KBiTi2O6 (Fm-3m), at 4 GPa | revPBE | effective mass of electrons 0.29 mₑ
Ti2TaMo3 (#65) | EAM (force field) | mean atomic volume 16.6 Å³ per atom
Li2TeO3 (Cc), +1% biaxial strain in the (100) plane, other dimensions held | LDA | mean nearest-neighbour distance 1.914 Å | shortest O–neighbor distance in the first coordination shell 1.887 Å | longest O bond length in the first coordination shell 2.243 Å
TaW2N3 (#155), +1% isotropic strain within the (0001) plane | TPSS | density of electronic states g(E) within roughly 0.2 eV on either side of the Fermi level 0.474 states/eV per atom
TaNbO4 (#65), at 5 GPa | MACE-MPA-0 (machine-learned potential) | mean atomic volume 11.9 Å³ per atom
Ti2V3MoN6 (#156) | r2SCAN | density of electronic states g(E) within roughly 0.4 eV on either side of the Fermi level 0.677 states/eV per atom
PtS2 (P-3m1), -0.5% uniaxial strain along [11-20] | MACE-MPA-0+D3(BJ) (machine-learned potential) (remark: doubtful: it relaxed to a cell whose proportions differ from the given one's by over 8%) | mean atomic volume 18.3 Å³ per atom [experiment: unstrained PtS2 (P-3m1): volume = 18.26 Å³/atom (diffraction)]
alpha-PbO2-type tin dioxide (#60) | PET-OMat-S (machine-learned potential) | mean atomic volume 12.4 Å³ per atom [experiment: SnO2 (P42/mnm): volume = 11.91 Å³/atom (diffraction)]
Ti3Mo3Al2C4 (P-3m1) | LDA (remark: doubtful: it includes the strain energy of another functional's geometry) | E_form -0.58 eV atom⁻¹
Pb2Cd2SnTe5 (#160), +0.75% isotropic strain within the (0001) plane | PET-OMat-S (machine-learned potential) | strain energy 0.587 meV per atom | mean biaxial stress (tension positive) 0.384 GPa
ZrSi4CGe4 (#44) | MACE-MPA-0 (machine-learned potential) | mean atomic volume 20.1 Å³ per atom
LaBiScAlO6 (#84) | PBEsol | mean atomic volume 11.8 Å³ per atom
InBN2 (R3m) | PET-OMat-S (machine-learned potential) (remark: without LO-TO splitting) | highest Γ-point phonon frequency 1141 1/cm
Sn3S2Se4 (#12), C2/m site ordering, fraction of unlike pairs = 33% | r2SCAN+rVV10 (remark: doubtful: it includes the strain energy of another functional's geometry) | total energy minus that of the C2/m configuration in which 56% of pairs are unlike -0.844 meV per atom
inverse trirutile Cr2WO6 (#136), NM calculation | PBEsol | mean atomic volume 9.7 Å³ per atom [experiment: Cr2WO6 (P42/mnm): volume = 10.35 Å³/atom (diffraction)]
TaTiN2 (P-6), on the lattice of TaVN2 | LAK | density of electronic states g(E) within roughly 0.4 eV on either side of the Fermi level 0.327 states/eV per atom
HfZrCN (#156), uniaxial strain ε = +1.2% along [1-100] | optB88-vdW | mean atomic volume 12.4 Å³ per atom
Cs3MgBr5 (I4/mcm) | SevenNet-0 (machine-learned potential) | Voigt–Reuss–Hill shear modulus 3.76 GPa | Young's modulus (Voigt–Reuss–Hill average) 9.78 GPa | C11 10.73 GPa | C12 6.51 GPa | C13 6.35 GPa | C33 14.37 GPa
γ-tellurium dioxide, -1% isotropic strain within the (100) plane | PBE | harmonic average of the effective mass of holes over crystal directions 3.175 mₑ | strain energy 0.819 meV per atom | mean biaxial stress (tension positive) -0.546 GPa
Se (P3121), +3% biaxial strain in the (0001) plane | PBEsol+D3(BJ) | mean atomic volume 23.1 Å³ per atom [experiment: unstrained Se (P3121): volume = 26.10 Å³/atom (diffraction)]
NaCl-type tin antimonide, uniaxial strain ε = +1% along [001] | LDA | mean atomic volume 27.7 Å³ per atom [experiment: unstrained SnSb (Fm-3m): volume = 28.79 Å³/atom (diffraction)]
Co2Ag3Cu11 (#156), uniaxial strain ε = -2.4% along [0001] | LDA | a-axis length 2.598 Å | c-axis lattice parameter 32.37 Å | volumetric mass density 10.01 g/cm³ | mean nearest-neighbour distance 2.479 Å | shortest Cu–neighbor distance in the first coordination shell 2.428 Å | longest Cu bond length in the first coordination shell 2.657 Å
Rb2Sn2O3 (#166), +0.5% isotropic strain within the (0001) plane | PBE | a-axis length 6.269 Å | c-axis lattice parameter 15.32 Å | volumetric mass density 4.360 g/cm³ | mean nearest-neighbour distance 2.386 Å | shortest O–neighbor distance in the first coordination shell 2.087 Å | longest O bond length in the first coordination shell 2.087 Å [experiment: unstrained Rb2Sn2O3 (R-3m): a = 6.086, c = 15.101 Å (diffraction)]
ZrSn3S8, nanosheet, under an in-plane biaxial strain of -1.2% | PBE | calculated band gap Eg 0.63 eV
Ge2ZrTiO6 (#25) | HSE03 | calculated min. direct gap 2.997 eV
cubic hafnium oxide | PET-OMat-S (machine-learned potential) | Voigt–Reuss–Hill shear modulus 116.3 GPa | Young's modulus (Voigt–Reuss–Hill average) 301.6 GPa | C11 559.5 GPa | C12 91.24 GPa | C44 69.82 GPa | isotropic Poisson ratio (VRH) 0.297 [experiment: HfO2 (P21/c): shear modulus = 109.2 GPa (powder, sonic resonance at room temperature); HfO2 (monoclinic, P21/c): Young's modulus = 240 GPa (298 K); HfO2 (phase not stated): Poisson's ratio = 0.2]
hcp Al (P63/mmc) | r2SCAN+D3(BJ) | density of electronic states g(E) within roughly 0.2 eV on either side of the Fermi level 0.377 states/eV per atom | average vF 15.20 10⁵ m/s | Voigt–Reuss–Hill shear modulus 33.54 GPa | Young's modulus (Voigt–Reuss–Hill average) 89.82 GPa | C11 152.0 GPa | C12 69.41 GPa [experiment: Al (Fm-3m): shear modulus = 26 GPa (bulk), Young's modulus = 71 GPa (350 K)]
NiPt (#166) | PBE | mean atomic volume 13.6 Å³ per atom
SnBi2Sb2Te7 (P3m1) | rev-vdW-DF2 | E_form -0.20 eV atom⁻¹
TiMo (#65) | PBEsol (remark: without LO-TO splitting) | highest Γ-point phonon frequency 236 1/cm
Mg2NbGeO6 (#146) | revPBE | calculated band gap Eg 0.00 eV
B2 VRu (#221), +1% isotropic strain within the (001) plane | LDA | density of electronic states g(E) within roughly 0.2 eV on either side of the Fermi level 1.524 states/eV per atom | average vF 3.160 10⁵ m/s | strain energy 2.545 meV per atom | mean biaxial stress (tension positive) 3.127 GPa